DFT results

Heusler VMn<sub>2</sub>Al (space group Fm-3m, no. 225); SevenNet-l3i5 (machine-learned potential); V/N 12 Å³ per atom
K3Na (space group Fm-3m); PBE; V/N 63 Å³ per atom
Cd<sub>3</sub>SeS<sub>2</sub> (space group Cmc2<sub>1</sub>, no. 36); r2SCAN; V/N 27 Å³ per atom
CdIn2S4 (space group Ama2); PET-MAD-S 1.6 (machine-learned potential); V/N 26 Å³ per atom [measured: CdIn2S4 (Fd-3m): volume = 22.48 Å³/atom (diffraction)]
HfVPt<sub>5</sub>NiSi<sub>8</sub> (space group Pm, no. 6); r2SCAN; V/N 15 Å³ per atom
Zn<sub>4</sub>S<sub>3</sub>Se (space group Pmm2, no. 25); r2SCAN; V/N 20 Å³ per atom
WMo<sub>2</sub>S<sub>6</sub> (space group Cm, no. 8); PET-OMat-S+D3(BJ) (machine-learned potential); V/N 18 Å³ per atom
CaZn4Cu (space group Cmmm); LDA; V/N 15 Å³ per atom
TiCoSi (space group P-62m); PBE; V/N 13 Å³ per atom
Mg<sub>3</sub>CdO<sub>4</sub> (space group Pm-3m, no. 221); SevenNet-l3i5 (machine-learned potential); V/N 11 Å³ per atom
AlGa<sub>3</sub>N<sub>4</sub> (space group Pm-3m, no. 221); PET-OMat-S (machine-learned potential); V/N 9 Å³ per atom
Ga2Al2C3 (space group R-3m); PET-MAD-S 1.6 (machine-learned potential); V/N 12 Å³ per atom